First-principles data

rhombohedral Ru4Co13Nd2 [No. 160]
functional: DFT-r2SCAN
remark: 4f levels left out
calculated E_gap: 0.00 eV

rhombohedral Al3VSc2 [No. 166]
functional: DFT-PBEsol
remark: the magnetic order is undecided
net spin moment: 0.17 μ_B/atom

tetragonal InCu3Te4 [No. 121]
functional: r2SCAN+rVV10
crystallographic density Dx: 6.27 g/cm^3
decomposition energy (negative if stable): 6 meV per atom
cohesive energy per atom: 3.31 eV/atom
DOS at the Fermi level: 0.60 per eV per atom

orthorhombic RhTaTe4 [No. 31]
functional: r2SCAN+D4
calculated E_gap: 0.00 eV

orthorhombic InSr2N [No. 63], (041) face
functional: DFT-r2SCAN
specific surface energy: 0.67 J/m2

cubic IrCa2 [No. 225], (111) face
functional: DFT-r2SCAN
vacuum work function: 2.55 eV

hexagonal AlInO3 [No. 194]
functional: r2SCAN+rVV10
bulk modulus B0: 211 GPa

orthorhombic BaTeS3 [No. 62]
functional: a fit to the RPA's screening (on r2SCAN's bands)
range-separation parameter: 1.22 Å⁻¹

tetragonal Pd3Co4 [No. 139]
functional: DFT-r2SCAN
shear elastic modulus: 83 GPa
modulus of elasticity in tension: 218 GPa

Dy6MoO12 [R-3]
functional: DFT-r2SCAN
bulk modulus B0: 161 GPa

rhombohedral CsPO2NH [No. 148]
functional: DFT-r2SCAN
volume per atom: 16.1 Å^3/atom

orthorhombic InCa2N [No. 63]
functional: DFT-r2SCAN
volume per atom: 22.0 Å^3/atom
experiment: volume 22.16 Å³/atom (diffraction)